First-principles data

Formula, Space group, System, Method, Result, observed
Hf4PtCu, P4/mmm, -, DFT-r2SCAN, V/N 19.0 Å3/atom, -
Ruddlesden-Popper Ba₂O₄Zr, "I4/mmm, #139", -, DFT-r2SCAN, computed min. direct gap 3.767 eV, -
Cl₆Na₂PbSn, "R3, #146", -, PBE0, computed min. direct gap 5.023 eV, -
Cu₃RbSeTe, "P3m1, #156", -, DFT-PBEsol, elastic tensor component C13 13.53 GPa; elastic tensor component C33 18.86 GPa; elastic tensor component C44 16.53 GPa; ν (Hill average) 0.271; longitudinal sound velocity v_l (polycrystalline) 2.578 km/s; S-wave velocity of the polycrystalline material 1.446 km/s, -
NiGaSn, F-43m, -, vdW-DF3-opt1, V/N 17.3 Å3/atom, -
ordered In₀.₈Al₀.₂N, "R3m, #160", -, DFT-HSE06, formation enthalpy -0.15 eV per atom, -
CuPdSr₂, "R3m, #160", -, r2SCAN+D3(BJ), mean density of states in a window of roughly ±0.2 eV centred on E_F 0.643 states/eV per atom; average v_F 4.924 10⁵ m/s, -
3R delafossite CuO₂Y, -, -, DFT-HSE06, V/N 15.3 Å3/atom, -
bismuth oxyselenide, "I4/mmm, #139", -, MACE-MPA-0 (machine-learned potential), V/N 19.1 Å3/atom, volume 18.49 Å³/atom (diffraction)
Al₃O₁₀Si₂Y, "Pnn2, #34", -, r2SCAN+rVV10, electron effective mass 0.45 mₑ, -
Al₂GeO, "I4̄2d, #122", -, DFT-r2SCAN, mean density of states in a window of roughly ±0.2 eV centred on E_F 0.056 states/eV per atom, -
Na2LiAg3C6, R32, +1.5% uniaxial strain along [11-20], PBEsol+D3, strain energy 0.124 meV per atom; tension-positive uniaxial stress 0.189 GPa, -
CuLiSc₂Te₄, "I4̄2m, #121", -, SevenNet-0 (machine-learned potential), lowest zone-centre optic mode frequency (negative when imaginary) 38.30 cm⁻¹, -
Ni₂Ti, "Fd3̄m, #227", -, SCAN+rVV10, mean density of states in a window of roughly ±0.2 eV centred on E_F 1.071 states/eV per atom, -
Hf₂N₂S, "P3̄m1, #164", -, DFT-PBEsol, V/N 14.0 Å3/atom, -
ordered Ba₀.₅Sr₀.₅Au, "P4/mmm, #123", -, PET-OMat-S (machine-learned potential), formation enthalpy -0.72 eV per atom, -